Simulation summary

r²SCAN predicts that SrCaRh4Sn4 (Cmmm) has a cell volume per atom of 22 Å^3/atom. rVV10 predicts that ZrTiSe4Br4 (C2) has a cell volume per atom of 27 Å^3/atom. r2SCAN+rVV10 gives PNO2F6 (C2/m) (2 GPa) a cell volume per atom of 11 Å^3/atom. r²SCAN predicts that strontium orthostannate (Sr2SnO4) (Pbam) has a cell volume per atom of 15 Å^3/atom. r2SCAN+SOC gives SrScIn (P4/nmm) a cell volume per atom of 32 Å^3/atom. r²SCAN predicts that Mn2PtB2 (Cmmm) has a cell volume per atom of 10 Å^3/atom. PBEsol gives Hg4SSeTe2 (Amm2) a cell volume per atom of 31 Å^3/atom. r2SCAN+SOC gives Ta4ZrVN6 (P-6) a cell volume per atom of 11 Å^3/atom. PBEsol+D3 predicts that LiF2 (P-1) has a cell volume per atom of 11 Å^3/atom. HSE06 predicts that Ta2NbRu2Cu (P4mm) has a cell volume per atom of 15 Å^3/atom. PET-OMat-S+D3(BJ) (machine-learned potential) gives orthorhombic bismuth selenide (Pnma) a cell volume per atom of 27 Å^3/atom. In experiments on it, the volume is 28.11 Å³/atom (diffraction). r2SCAN+rVV10+SOC predicts that Mg2SnPbS2Se2 (Cm) (+2% uniaxial strain along [001]) has a cell volume per atom of 23 Å^3/atom. HSE06 gives Ti4RuCu3 (P4mm) a cell volume per atom of 14 Å^3/atom. r²SCAN predicts that Mg4Te3Se (Pmm2) has a cell volume per atom of 32 Å^3/atom. HSE06 gives AgAl4Si (P4/mmm) a cell volume per atom of 18 Å^3/atom. SCAN gives NbAl2 (P6/mmm) a cell volume per atom of 16 Å^3/atom. HISS+SOC predicts that Ba2Au2Ag2SnGe3 (C2) has a cell volume per atom of 24 Å^3/atom. HSE12s+SOC gives W8NbMo (P-1) (-1.5% biaxial strain in the (001) plane) a cell volume per atom of 16 Å^3/atom. r²SCAN gives strontium peroxide (SrO2) (P42/mnm) a cell volume per atom of 15 Å^3/atom. Experiment gives SrO2 (I4/mmm) a volume of 13.76 Å³/atom (diffraction). PET-OMAD-S (machine-learned potential) predicts that Ga4N3As (Pmm2) has a cell volume per atom of 14 Å^3/atom. r2SCAN+D3(BJ) gives LaFBr2 (P63/mmc) a cell volume per atom of 27 Å^3/atom. PBEsol gives TiNbVW (F-43m) ((001) plane strained biaxially by +1.5%) a cell volume per atom of 16 Å^3/atom. LDA gives carbon dioxide (CO2) (P42/mnm) (2 GPa) a cell volume per atom of 11 Å^3/atom. Experimentally, CO2 (Pa-3) at ambient pressure has a volume of 14.82 Å³/atom (150 K, diffraction). LDA gives gold (Au) a cell volume per atom of 17 Å^3/atom. In experiments on it, the volume is 16.96 Å³/atom (diffraction). LDA gives silicon disulfide (SiS2) (Pna21) a cell volume per atom of 20 Å^3/atom. In experiments on SiS2 (I-42d), the volume is 21.34 Å³/atom (diffraction). HSEsol gives Pd7PtIn4 (P-1) a cell volume per atom of 16 Å^3/atom. r2SCAN+SOC gives Mo4InGeC2 (P-6m2) a cell volume per atom of 14 Å^3/atom. SevenNet-l3i5 (machine-learned potential) gives In2GaAlAs3P (Cm) a cell volume per atom of 26 Å^3/atom. r2SCAN+D3(BJ)-ATM gives RbKAlF5 (Pmmm) a cell volume per atom of 17 Å^3/atom. r²SCAN predicts that TaIrPtNi (Pmmm) has a cell volume per atom of 14 Å^3/atom. LDA gives Ti3Te (Pm-3m) a cell volume per atom of 17 Å^3/atom. MACE-MPA-0 (machine-learned potential) predicts that Ga3AsSb2 (P3m1) (4 GPa) has a cell volume per atom of 26 Å^3/atom.